Simulation summary

CuGaSTe (space group R3m) by PET-MAD-S 1.6+D3(BJ) (machine-learned potential) -> arithmetic mean of the Voigt and Reuss shear moduli 27.95 GPa, Young's modulus E in the Hill approximation 72.61 GPa, elastic constant C$_{11}$ 112.9 GPa, elastic constant C$_{12}$ 42.30 GPa, elastic constant C$_{13}$ 31.09 GPa, elastic constant C$_{33}$ 108.3 GPa
ScGa$_2$AlN$_4$ (space group Pm, no. 6), uniaxial strain ∥ [010]: +2% by hybrid DFT (HSE06) (remark: doubtful: the k-points may have missed a band edge, or a crossing of bands) -> calculated band gap 3.82 eV
BiOI, ultrathin sheet, +2% uniaxial strain along the shortest lattice vector by PET-OMat-S+D3(BJ) (machine-learned potential) -> E(ε) − E(0) 2.326 meV/atom, σ$_{2D}$ (uniaxial, tensile positive) 1.393 N/m
In$_2$Ga$_2$Se$_3$Te (space group P3m1, no. 156), ε$_{biax}$ = +1.5% in the (0001) plane by DFT (r2SCAN) -> calculated smallest direct gap 0.191 eV
La3Ni4Si4 (space group Immm), +0.5% biaxial strain in the (001) plane by DFT-PBEsol -> lattice parameter along the a axis 4.092 Å, lattice parameter b 4.165 Å, lattice constant c 23.26 Å, density 6.397 g/cm3, mean nearest-neighbour distance 2.544 Å, shortest Ni–neighbor distance in the first coordination shell 2.332 Å; vs lab value: La3Ni4Si4 (Immm): a = 4.13, b = 4.176, c = 23.578 Å (X-ray diffraction, on the paper's own axes)
Sc$_2$Ni$_2$Sn (space group P4/mbm, no. 127), uniaxial strain ∥ [001]: +0.75% by DFT (LDA) -> calculated band gap 0.00 eV
zeta-Nb$_2$O$_5$, uniaxial strain ∥ [010]: -0.8% by PET-OMat-S+D3(BJ) (machine-learned potential) -> atomic volume 12.3 Å3/atom; vs lab value: unstrained Nb2O5 (C2/c): volume = 11.91 Å³/atom (diffraction)
K$_3$Au$_3$Sb$_2$ (space group R$\bar{3}$m, no. 166), uniaxial strain ∥ [0001]: -1.5% by DFT-PBE -> lattice parameter along the a axis 6.416 Å, lattice constant c 21.41 Å, density 6.213 g/cm3, mean nearest-neighbour distance 3.046 Å, shortest Au–neighbor distance in the first coordination shell 2.690 Å, maximum first-shell Au–neighbour separation r$_{max}$ 2.690 Å; vs lab value: unstrained K3Au3Sb2 (R-3m): a = 6.198, c = 21.52 Å (diffraction)
V2O5, sheet, +2.4% uniaxial strain along a shortest lattice vector, other dimensions held by PET-OMAD-S+D3(BJ) (machine-learned potential) -> E(ε) − E(0) 4.521 meV/atom, σ$_{2D}$ (uniaxial, tensile positive) 2.150 N/m
ThVB$_4$ (space group Cmmm, no. 65) by WC -> calculated band gap 0.00 eV
delta-AuSn (space group P63/mmc), +2% uniaxial strain along [11-20], other dimensions held by PET-MAD-S 1.6 (machine-learned potential) -> lowest zone-center optical phonon frequency (negative if imaginary) 39.14 1/cm
Tl$_3$Cu$_5$O$_4$ (space group C2, no. 5) by PBEsol+U+D3(BJ) -> calculated smallest direct gap 0.987 eV
IrSbFe2O6 (space group Cmc21) by PBE+U -> ΔE$_f$ -1.31 eV atom⁻¹
GeSiC$_2$ (space group P$\bar{6}$m2, no. 187), P$\bar{6}$m2 ordered phase, 50% dissimilar pairs by rev-vdW-DF2 -> density 3.537 g/cm3, mean nearest-neighbour distance 1.812 Å, lattice parameter along the a axis 6.332 Å, lattice constant c 6.746 Å
ZrWS$_2$Se$_2$ (space group Pm, no. 6) by GFN1-xTB (tight binding) (remark: doubtful: it relaxed to a cell whose proportions differ from the given one's by over 8%; without LO-TO splitting) -> maximum zone-center phonon frequency (no LO-TO splitting) 378 1/cm
Mo2Ru3Ag3 (space group Amm2) by MACE-MPA-0 (machine-learned potential) -> arithmetic mean of the Voigt and Reuss shear moduli 47.47 GPa, Young's modulus E in the Hill approximation 129.1 GPa, ν$_H$ 0.359, polycrystalline longitudinal elastic wave velocity v$_l$ 4.466 km/s, aggregate shear-wave velocity V$_S$ 2.093 km/s, Debye characteristic temperature from elastic data 280.2 K
Sc$_2$Mn$_2$Fe$_2$O$_9$ (space group P2$_1$/c, no. 14) by DFT (r2SCAN) -> largest local magnetic moment (spin contribution) 4.040 μ_B
SnSi$_2$Ge$_3$ (space group P3m1, no. 156), uniaxial strain ∥ [1$\bar{1}$00]: -1.5% by DFT-PBEsol -> calculated band gap 0.00 eV
NaLiMn$_4$S$_8$ (space group F$\bar{4}$3m, no. 216), ε$_{biax}$ = +1% in the (110) plane by DFT-PBEsol -> largest local magnetic moment (spin contribution) 2.527 μ_B, E(ε) − E(0) 0.914 meV/atom, mean in-plane stress σ$_∥$ (positive = tensile) 0.892 GPa
Li$_2$CuW$_2$O$_8$ (space group P$\bar{1}$, no. 2), uniaxial [100] strain of +3%, laterally clamped by revPBE (remark: doubtful) -> hole effective mass m$_h$* harmonically averaged over directions 1.600 m₀
HfTi$_3$Si$_8$ (space group C222, no. 21) by LAK (remark: doubtful: it includes the strain energy of another functional's geometry) -> ΔE$_f$ -0.38 eV atom⁻¹
BaSnHf$_2$O$_6$ (space group P4/mmm, no. 123) by revPBE (remark: doubtful: it includes the strain energy of another functional's geometry) -> ΔE$_f$ -2.81 eV atom⁻¹
ZrCoAuIn (space group P4mm, no. 99) by PET-OMat-S (machine-learned potential) (remark: without LO-TO splitting) -> maximum zone-center phonon frequency (no LO-TO splitting) 187 1/cm
Cd$_3$HgTe$_4$ (space group Cm, no. 8), ε$_{biax}$ = -1% in the (010) plane by Stillinger-Weber (force field) -> atomic volume 33.5 Å3/atom
CaHfCo5Ni5 (space group Cmm2) by DFT (LDA) -> maximum first-shell Hf–neighbour separation r$_{max}$ 3.068 Å
FeRuTe4 (space group P2/m), +2% uniaxial strain along [010], other dimensions held by DFT (LDA) -> mean nearest-neighbour distance 2.538 Å, shortest Fe–neighbor distance in the first coordination shell 2.505 Å, maximum first-shell Fe–neighbour separation r$_{max}$ 2.558 Å
alpha-GaPO$_4$, ε$_{biax}$ = -0.75% in the (0001) plane by DFT-PBE -> E(ε) − E(0) 0.564 meV/atom, mean in-plane stress σ$_∥$ (positive = tensile) -0.538 GPa
wurtzite InN (space group P6$_3$mc, no. 186), ε$_{biax}$ = -1.5% in the (10$\bar{1}$0) plane by PET-MAD-S 1.6+D3(BJ) (machine-learned potential) -> E(ε) − E(0) 4.516 meV/atom, mean in-plane stress σ$_∥$ (positive = tensile) -3.228 GPa
CsCl-type MnZn by DFT-PBE -> atomic volume 13.8 Å3/atom; vs lab value: volume = 14.47 Å³/atom (diffraction)
Fe3PtNi8 (space group Pmmm), +3% biaxial strain in the (001) plane, other dimensions held by MACE-MPA-0 (machine-learned potential) -> E(ε) − E(0) 27.67 meV/atom, mean in-plane stress σ$_∥$ (positive = tensile) 11.70 GPa
Mg$_2$HfGeO$_6$ (space group R3, no. 146), pressurized to 4 GPa by DFT-PBEsol -> atomic volume 10.3 Å3/atom
YScN2 (space group P4/mmm), +1.6% uniaxial strain along [110] by WC -> atomic volume 13.1 Å3/atom